MoTiC2 (P-3m1)
functional: LDA
volume: 10.2 Å³ per atom

Al₂GaAs₃ (Imm2), P = 1.5 GPa
functional: LDA
volume: 22.0 Å³ per atom

Hf₂CaBaO₆ (Pmm2)
functional: r²SCAN
volume: 14.0 Å³ per atom

Sn₄S₅Se₃ (P3m1), (0001) biaxial strain, ε = +2%
functional: PBE+D3(BJ)
volume: 24.2 Å³ per atom

GeP2Se4 (I-4m2)
functional: MACE-MPA-0 (machine-learned potential)
volume: 21.8 Å³ per atom

alpha-Sn
functional: GFN1-xTB (tight binding)
volume: 34.4 Å³ per atom
measured: volume = 34.19 Å³/atom (diffraction)

Al₄PBi₂Sb (Pmm2)
functional: GGA-PBEsol
volume: 28.0 Å³ per atom

Al₃GaAs₃P (R3m)
functional: PET-MAD-S 1.6+D3(BJ) (machine-learned potential)
volume: 21.9 Å³ per atom

V₄CN₃ (Pm3̄m)
functional: TPSS
volume: 8.8 Å³ per atom

cubic MoNiSr₂O₆, P = 4.5 GPa
functional: PET-OMat-S (machine-learned potential)
volume: 12.2 Å³ per atom
measured: MoNiSr2O6 (I4/m) at ambient pressure: volume = 12.16 Å³/atom (diffraction)

GeSi₇ (P4̄3m)
functional: SCAN
volume: 20.3 Å³ per atom

Ni₃Co₃Fe₂ (Pmmm), (001) biaxial strain, ε = +4.5%
functional: MEAM (force field)
volume: 11.6 Å³ per atom

GePbCSn (Pmm2)
functional: GGA-PBE
volume: 24.4 Å³ per atom

TiBa₃O₅ (I4/mcm)
functional: rigid-ion Morse (force field)
volume: 18.0 Å³ per atom

MgSnSiGeN₄ (Cm), (001) biaxial strain, ε = +1%
functional: GGA-PBEsol
volume: 12.8 Å³ per atom

NaCl-type LiH, (001) biaxial strain, ε = +2%
functional: GGA-PBEsol
volume: 8.2 Å³ per atom
measured: unstrained LiH (Fm-3m): volume = 8.45 Å³/atom (diffraction)

rock-salt SnTe (Fm-3m), +2% biaxial strain in the (001) plane
functional: GGA-PBEsol
volume: 32.3 Å³ per atom
measured: unstrained SnTe (Fm-3m): volume = 31.55 Å³/atom (diffraction)

Ge₃C (P6̄m2)
functional: r²SCAN
volume: 17.4 Å³ per atom

fluorite-type NiSi₂
functional: SevenNet-0 (machine-learned potential)
volume: 13.4 Å³ per atom
measured: volume = 13.17 Å³/atom (diffraction)

GaYBa₂S₅ (Cmc2₁)
functional: GGA-PBEsol
volume: 25.4 Å³ per atom

ZrTi3O8 (C222), +3% uniaxial strain along [001]
functional: GFN1-xTB (tight binding)
volume: 10.9 Å³ per atom

Ir2PtCuAl4 (Pm), -2% uniaxial strain along [100]
functional: GGA-PBE
volume: 14.3 Å³ per atom

GaIn₃Se₄ (P3m1), (101̄0) biaxial strain, ε = +1%
functional: MACE-MPA-0+D3(BJ) (machine-learned potential)
volume: 29.3 Å³ per atom

Ta3NbV2N6 (P321), -1.6% biaxial strain in the (0001) plane
functional: PET-OMat-S (machine-learned potential)
volume: 10.6 Å³ per atom